DFT results

Ga2La2Te in R-3m, (10-11) facet, La-terminated, with Ga beneath; r2SCAN+rVV10; surface energy σ 1.2 J/m^2
SnVNi2 in C2/m, (100) facet, V-terminated, with Ni beneath; r²SCAN; vacuum work function 3.9 eV
HfSc2N2 in R-3m, (01-12) facet, Sc-terminated, with N beneath; r²SCAN; direction-averaged surface stress (tensile positive) 1.4 N/m
Nb₁₃CuO₃₃ in No. 12, copper-site dysprosium; HSE (remark: further charges may be stable; By its imaginary polar vibration the perfect crystal would distort at 0 K, and these numbers are for the undistorted form; 4f levels left out); trap level Et − Ev (+2/+1) 1.97 eV; trap depth Ec − Et (+2/+1) 0.00 eV; trap level Et − Ev (+1/0) 1.97 eV; trap depth Ec − Et (+1/0) 0.00 eV
AuCa6N in C2/m; r2SCAN+rVV10; net spin moment with SOC 0.27 μB per formula unit
ZnSr2O3 in Pnma, (001) facet, Sr-terminated, with O beneath, from the bulk band edges; r²SCAN; ionization energy 3.8 eV
BaLa1.5Y0.5PdO5 in P4/mbm, substitutionally disordered alloy; r²SCAN; average yttrium–oxygen nearest-neighbour (NN) separation 2.45 Å; average lanthanum–oxygen nearest-neighbour (NN) separation 2.54 Å
Chevrel-phase Mo3Se4, neutral Mo vacancy (V_Mo), Mo-rich; r²SCAN; E_f 2.2 eV
antifluorite K2PtCl6 in Fm-3m, Ba on K's site, in equilibrium with the phases into which the crystal would decompose; r2SCAN+rVV10 with HSE06 band edges (remark: further charges may be stable); formation energy at the VBM for charge state +1 -1.81 eV; formation energy at the VBM for charge state 0 0.34 eV
ZnMgSe2 in Cm, Mg vacancy (V_Mg), site 2a at 0 0 0; r2SCAN+rVV10 with HSE06 band edges; ZPL of the conduction-band-to-defect transition (initial charge state -1) 1.39 eV; relaxation energy E_rel (electron capture, initial charge -1) 0.44 eV; mean phonon energy ħω for electron capture at q = -1 22 meV; lower bound on the HR factor for electron capture at charge -1 19.9; classical barrier for nonradiative electron capture in the -1 charge state 0.51 eV; PL band maximum ħω_max for radiative capture of a CBM electron in charge state -1 0.95 eV
PdCdF6 in R-3, Cd vacancy (V_Cd), in the growth that favours it most; r2SCAN with HSE06 band edges (remark: further charges may be stable); E_form (EF at midgap) 2.55 eV
PaOBrCl in R3m; r2SCAN+rVV10; energy cost of exfoliation per unit area (ΔE_exf) 14.7 meV/Å²; exfoliation energy E_exf 46 meV atom⁻¹; vacuum potential jump across the isolated layer 0.16 eV; net magnetic moment of the monolayer 1 μB per formula unit
Ba3S4I2 in C2/c, substitutional Te on the I site (Te_I); r2SCAN+rVV10 with HSE06 band edges; ZPL of the conduction-band-to-defect transition (initial charge state 0) 2.43 eV; relaxation energy E_rel (electron capture, initial charge 0) 0.80 eV; mean phonon energy ħω for electron capture at q = 0 16 meV; lower bound on the HR factor for electron capture at charge 0 49.3; classical barrier for nonradiative electron capture in the 0 charge state 0.82 eV; PL band maximum ħω_max for radiative capture of a CBM electron in charge state 0 1.63 eV
MoLa2O6 in I41/acd; r²SCAN; atomic volume 15 Å³ per atom [experiment: MoLa2O6 (I-42m): volume = 14.85 Å³/atom (diffraction)]
ZrSiO4 in I41/amd, (100) surface, ending in O over ZrSiO2, from the bulk band edges; r²SCAN; ionization energy 8.2 eV
TaBiO4 in Pnna, Ta antisite on the Bi site (Ta_Bi), in the growth that favours it most; r2SCAN with HSE06 band edges; formation energy at the VBM for charge state +2 -3.27 eV; formation energy at the VBM for charge state -1 7.48 eV; formation energy at the VBM for charge state -2 11.17 eV
V2BaO6 in C222, O vacancy (Vac_O), site 8l at 0.17 0.0 0.7; DD-RSH-CAM (remark: further charges may be stable); trap level Et − Ev (+2/+1) 3.24 eV; trap depth Ec − Et (+2/+1) 2.99 eV
Mg2SrS3 in P-3m1, substitutional Ni on the Mg site (Ni_Mg), in the growth that favours it most; r2SCAN with HSE06 band edges; E_form (EF at midgap) 0.64 eV
Hg3Zr in Pm-3m, (100) facet, terminated by half a layer of Hg, with ZrHg beneath; r²SCAN; surface energy σ 1.0 J/m^2
FeHC5O4 in C2/m, (20-1) facet, O-terminated, with O and Fe2H2C10O4 beneath; r²SCAN; out-of-plane displacement of outer oxygen atoms (positive away from the slab centre) -0.14 Å
Y2CSe in R-3m, (0001) surface, ending in half a plane of Se over Y; r²SCAN; vacuum work function 5.4 eV
Sc1.8In0.2Ge2O7 in C2/m, random alloy; r²SCAN; average scandium–oxygen nearest-neighbour (NN) separation 2.13 Å; average indium–oxygen nearest-neighbour (NN) separation 2.19 Å
R-Nb2O5 in C2/m, substitutional Mo on the Nb site (Mo_Nb); r2SCAN with HSE06 band edges (remark: further charges may be stable); zero-phonon line energy E_ZPL for capture of a hole by the defect with charge 0 2.80 eV; relaxation energy E_rel (hole capture, initial charge 0) 0.84 eV; average phonon energy for hole capture in charge state 0 86 meV; S (Huang–Rhys, lower bound) for h⁺ capture at q = 0 9.7; classical activation energy for non-radiative capture of a hole by the defect with charge 0 1.16 eV; luminescence band maximum for radiative capture of a hole by the defect with charge 0 1.97 eV
In2O3 in Ia-3, Si migration by the vacancy mechanism, bixbyite, on In's site, paired with a vacancy of In, charge -2; r²SCAN; migration energy (Em) for three-dimensional transport 2.04 eV; maximum saddle-point energy of jumps in which the solute moves 1.97 eV
orthorhombic BaF2 in Pnma, H interstitial (H_i), in the growth that favours it most; r2SCAN with HSE06 band edges; formation energy at the VBM for charge state +1 -3.10 eV; formation energy at the VBM for charge state 0 3.52 eV; formation energy at the VBM for charge state -1 8.65 eV
LuAsO4 in I41/amd, (110) facet, terminated by 2 O, with LuAs beneath; r²SCAN; offset of occupied surface levels above the VB edge 0.51 eV; direction-averaged surface stress (tensile positive) 2.0 N/m
corundum (Al2O3), C–C complex (C_O–C_O); HSE (remark: C_O–C_O(+4) may not be converged; the host may rearrange around C_O–C_O(+4); a level of C_O–C_O may be missing); trap level Et − Ev (+4/+2) 1.57 eV; trap depth Ec − Et (+4/+2) 6.54 eV
BS2 in P21/c, B vacancy, site 4e at 0.02 0.13 0.25; r2SCAN+rVV10 with HSE06 band edges; ZPL of the conduction-band-to-defect transition (initial charge state 0) 1.84 eV; relaxation energy E_rel (electron capture, initial charge 0) 0.47 eV; mean phonon energy ħω for electron capture at q = 0 36 meV; lower bound on the HR factor for electron capture at charge 0 13.2; classical barrier for nonradiative electron capture in the 0 charge state 1.01 eV; PL band maximum ħω_max for radiative capture of a CBM electron in charge state 0 1.38 eV
NaCSO3Cl3·H2O in P21/c; r2SCAN+rVV10; energy cost of exfoliation per unit area (ΔE_exf) 11.4 meV/Å²; exfoliation energy E_exf 14 meV atom⁻¹; ionisation energy of the monolayer 7.60 eV; single-layer electron affinity 2.51 eV
TmCsSiS4 in P212121, (001) facet, Cs-terminated, with S beneath; r2SCAN+rVV10; direction-averaged surface stress (tensile positive) 0.1 N/m
Ba(AsF6)2 in P1, interstitial As; r2SCAN+rVV10 with HSE06 band edges (remark: further charges may be stable); trap level Et − Ev (+3/+1) 2.51 eV; trap depth Ec − Et (+3/+1) 5.54 eV
Ga4Y2Sr6O15 in C2, substitutional F on the O site (F_O), site 4c at 0.07 0.64 0.69, in the growth that favours it most; r2SCAN with HSE06 band edges; E_form (EF at midgap) -0.17 eV